DFT results

Q: What does HSE06@PBE give for HfGeSi2O8 (C2/m)?
A: The computed lowest direct bandgap is 5.204 eV.

Q: What does DFT-PBE give for wurtzite MgO?
A: The E − E(R-3m) is 11.97 meV per atom.

Q: What does DFT-PBEsol give for 4H-ZnSe (P6_3mc, #186) (biaxially strained by +3.6% in the (0001) plane) (remark: without LO-TO splitting)?
A: The top zone-centre optical mode is 228 cm^-1.
In the lab, unstrained ZnSe (zinc blende, F-43m) shows a highest zone-centre phonon of 205 cm⁻¹ (powder, 300 K, Raman scattering).

Q: What does PBE+U give for EuTl3Sb2As (P6_3/mmc, #194)?
A: The mean atomic volume is 35.2 Å^3/atom.

Q: What does DFT-PBEsol give for wakefieldite (YVO4)?
A: The static dielectric constant κ is 11.5.
Experimentally, it has a static permittivity of 9.9 (polycrystal, microwave dielectric measurement).

Task: estimate the SevenNet-0 (machine-learned potential) result for CaSrSn2O6 (P4/mmm, #123).
Answer: Hill shear modulus 78.56 GPa, polycrystalline Young's modulus (Hill) 199.2 GPa, elastic tensor component C11 271.8 GPa, elastic tensor component C12 80.39 GPa, elastic tensor component C13 77.01 GPa and elastic tensor component C33 273.2 GPa

Task: estimate the LAK result for Al4AsSb3 (Cmmm) (at 6 GPa).
Answer: density of electronic states g(E) within roughly 0.2 eV on either side of the Fermi level 0.405 states/eV per atom

Task: estimate the SevenNet-l3i5+D3(BJ) (machine-learned potential) result for Se (P3_121, #152) (biaxially strained by -0.8% in the (0001) plane).
Answer: strain energy 0.380 meV per atom and mean in-plane stress (negative in compression) -0.307 GPa